When a 2D sheet of nickel chloride is calculated with PET-OMat-S (machine-learned potential) (remark: without LO-TO splitting), the highest-frequency Γ mode without LO–TO splitting is 262 1/cm. We ran DFT (PBEsol) on SnWO5 (space group Pm) (remark: doubtful) and found that its directionally averaged hole effective mass (harmonic mean) is 2.067 mₑ. We ran r2SCAN+D3(BJ) on NbW$_2$MoS$_8$ (space group Pmm2, #25) (+2% equibiaxial strain in (010)) and found that its density of electronic states g(E) within roughly 0.4 eV on either side of the Fermi level is 0.214 states/eV per atom, its ΔE vs. the undeformed cell is 12.03 meV atom⁻¹ and its average in-plane stress (tensile positive) is 5.379 GPa. When TiNb$_5$CN$_5$ (space group P3m1, #156) (at 8 GPa) is calculated with TPSS, the density of electronic states g(E) within roughly 0.4 eV on either side of the Fermi level is 0.423 states/eV per atom. We ran PBE+D3(BJ) on RePtS$_4$ (space group P2/m, #10) (remark: without LO-TO splitting) and found that its highest-frequency Γ mode without LO–TO splitting is 377 1/cm. When BaSrTa$_2$O$_6$ (space group Imm2, #44) (fixed BaSrRu$_2$O$_6$ cell) is calculated with PW91, the density of electronic states g(E) within roughly 0.2 eV on either side of the Fermi level is 0.199 states/eV per atom. When PbSn$_4$S$_5$ (space group I4/mmm, #139) (+2% strain applied along the [001] axis) is calculated with DFT (PBEsol), the ΔE vs. the undeformed cell is 3.916 meV atom⁻¹ and the longitudinal stress in uniaxial tension (+) or compression (−) is 2.540 GPa. When LiLaP$_2$O$_7$ (space group I$\bar{4}$m2, #119) is calculated with PW91 (remark: doubtful), the density of electronic states g(E) within roughly 0.4 eV on either side of the Fermi level is 0.067 states/eV per atom. We ran DFT (PBEsol) on carbon (space group Fd$\bar{3}$m, #227) (+2% equibiaxial strain in (001)) and found that its ρ is 3.426 g cm⁻³, its average nearest-neighbour interatomic distance is 1.558 Å, its min. C–1NN distance is 1.558 Å, its maximum first-shell bond length around carbon is 1.558 Å and its strain along the (001) plane normal is -0.522 %. Experiment gives unstrained C (diamond, Fd-3m) a density of 3.5 g/cm³ (300 K). When CdInGe (space group F-43m) is calculated with DFT (PBEsol), the ρ is 6.850 g cm⁻³, the average nearest-neighbour interatomic distance is 2.869 Å, the unit-cell edge length a is 6.625 Å and the mean Cd-site bond distance (CN = 4) is 2.869 Å. When Na$_3$Cr$_2$Co$_2$O$_8$ (space group Pmmn, #59) is calculated with PBE+U, the largest single-site spin moment (m$_{max}$) is 2.830 μB. When AgAuCuSn (space group P3m1, #156) is calculated with PET-OMAD-S (machine-learned potential) (remark: without LO-TO splitting), the highest-frequency Γ mode without LO–TO splitting is 218 1/cm. When Ru$_2$BSb (space group P2$_1$, #4) is calculated with SevenNet-l3i5 (machine-learned potential), the lowest q = 0 optical phonon frequency ν$_{opt}$ (minus sign if imaginary) is 76.25 1/cm. We ran DFT (PBE) on double perovskite barium iron molybdate (space group Fm$\bar{3}$m, #225) and found that its V/N is 13.4 A^3/atom. In the lab, it shows a volume of 13.13 Å³/atom (diffraction). We ran rVV10 on CdGe$_2$Br$_6$ (space group P$\bar{3}$m1, #164) and found that its bulk modulus B$_0$ is 22 GPa. We ran DFT (LDA) on HgZnSe$_2$ (space group P3m1, #156) and found that its lowest q = 0 optical phonon frequency ν$_{opt}$ (minus sign if imaginary) is 28.73 1/cm. When a sheet of GeSe is calculated with r2SCAN+rVV10, the E$_{vac}$ − E$_{CBM}$ is 3.38 eV. When PtPd$_2$CoSi$_4$ (space group Pm, #6) is calculated with DFT (PBE), the density of electronic states g(E) within roughly 0.2 eV on either side of the Fermi level is 0.303 states/eV per atom. We ran Stillinger-Weber (force field) on Zn$_5$Se$_2$Te$_3$ (space group I$\bar{4}$m2, #119) and found that its Voigt–Reuss–Hill shear modulus is 29.02 GPa, its VRH Young's modulus is 76.52 GPa, its c$_{11}$ is 116.4 GPa, its c$_{12}$ is 44.54 GPa, its c$_{13}$ is 53.94 GPa and its c$_{33}$ is 94.89 GPa. When AuScBr$_4$ (space group C2/m, #12) is calculated with PBE+D3(BJ), the mean Sc-site bond distance (CN = 6) is 2.673 Å. When RuCuAl4 (space group P21/m) (-1.5% uniaxial strain along [001]) is calculated with DFT (PBEsol), the calculated energy band gap is 0.00 eV. When Sc$_2$Ge$_2$Te$_5$ (space group P$\bar{3}$m1, #164) is calculated with DFT (LDA), the c$_{13}$ is 21.78 GPa, the c$_{33}$ is 61.76 GPa and the c$_{44}$ is 19.96 GPa. When aluminum antimonide is calculated with GW (G₀W₀@PBE), the calculated energy band gap is 1.75 eV. Experiment gives AlSb (F-43m) a band gap of 1.6 eV (300 K). When CuSnAlAs$_2$ (space group Pmmm, #47) is calculated with DFT (LDA), the formation energy per atom is 0.21 eV/atom.